Calculated properties

CaRhAl4Si2 in P4/mmm; GGA-PBEsol; cell volume per atom 17.6 Å³/atom
Cd2Hg4Te3SSe2 in P1; r2SCAN meta-GGA; cell volume per atom 31.6 Å³/atom
Fe3RuGa12 in Amm2; r2SCAN meta-GGA; cell volume per atom 16.0 Å³/atom
PtB in C2/m; PET-OMat-S (machine-learned potential); cell volume per atom 11.9 Å³/atom [expt.: PtB (P63/mmc): volume = 9.91 Å³/atom (diffraction)]
ScAlN2 in P3m1, -1.5% uniaxial strain along [11-20]; OFR2; cell volume per atom 12.3 Å³/atom
In2AlPAs2 in Cm; vdW-DF3-opt2; cell volume per atom 25.8 Å³/atom
Li2GeSSe2 in Cmc21; PBE0-1/3; cell volume per atom 22.5 Å³/atom
Sr2AlO3H in I4mm, +1.5% biaxial strain in the (110) plane; r2SCAN+rVV10; cell volume per atom 13.1 Å³/atom
Ba3InO in Pm-3m, +2% biaxial strain in the (001) plane; TM; cell volume per atom 33.3 Å³/atom
ordered Hf0.5Ti0.5Ge2 in Amm2, -1.2% (001) biaxial strain; HSE06 hybrid DFT; cell volume per atom 16.6 Å³/atom
Li2InGaSe2Te2 in C2; GGA-PBEsol; cell volume per atom 27.4 Å³/atom
Ga3AlP2Sb2 in Cmm2; DFT-LDA; cell volume per atom 23.7 Å³/atom
C15b ZrCu5; GGA-PBEsol; cell volume per atom 13.0 Å³/atom
LaS2 in C2/m; GGA-PBEsol; cell volume per atom 24.9 Å³/atom [expt.: LaS2 (Pnma): volume = 22.93 Å³/atom (diffraction)]
B2AsN in P-4m2, +1.5% (001) biaxial strain; MACE-MPA-0 (machine-learned potential) (remark: doubtful: it relaxed to a cell whose proportions differ from the given one's by over 8%); cell volume per atom 9.9 Å³/atom
La2YScO6 in R3; HSE06 hybrid DFT; cell volume per atom 15.1 Å³/atom
K2ThPbSeS3 in Pm; GGA-PBEsol; cell volume per atom 28.6 Å³/atom
InAl2P2As in I-4m2, -1.5% (110) biaxial strain; SG4; cell volume per atom 22.3 Å³/atom
TaRuIrAl in Pmmm; MACE-MPA-0 (machine-learned potential); cell volume per atom 14.9 Å³/atom
Ba3Al2MoO9 in P-3m1; r2SCAN meta-GGA; cell volume per atom 12.4 Å³/atom
Zn6SSe5 in P3m1; Stillinger-Weber (force field); cell volume per atom 22.3 Å³/atom
YScCu2Ga2 in P-3m1, at 9 gigapascals; r2SCAN meta-GGA; cell volume per atom 16.4 Å³/atom
Ag4CuAu3Sb4 in I-42m; r2SCAN meta-GGA; cell volume per atom 20.8 Å³/atom
NbAl in Cm; BEEF-vdW; cell volume per atom 16.9 Å³/atom
Ta2MoSi6 in C222; r2SCAN meta-GGA; cell volume per atom 14.1 Å³/atom
yttrium orthoniobate in P2/c; r2SCAN+D3(BJ)-ATM; cell volume per atom 12.1 Å³/atom [expt.: YNbO4 (C2/c): volume = 12.36 Å³/atom (diffraction)]
AgCuCdSiTe4 in I-4; r2SCAN+rVV10; cell volume per atom 29.2 Å³/atom
barium silicide in P6/mmm; HSE06 hybrid DFT; cell volume per atom 24.8 Å³/atom [expt.: volume = 26.87 Å³/atom (diffraction)]
wurtzite-derived Mg2SbN3 in Cmc21; PBEsol+D3(BJ); cell volume per atom 13.2 Å³/atom
Al7N2P4As in R3m; HSE06 hybrid DFT; cell volume per atom 17.7 Å³/atom
LaFBrI in R3m; HSE06+D3; cell volume per atom 29.8 Å³/atom
LiGaSbH in P3m1; vdW-DF2; cell volume per atom 22.5 Å³/atom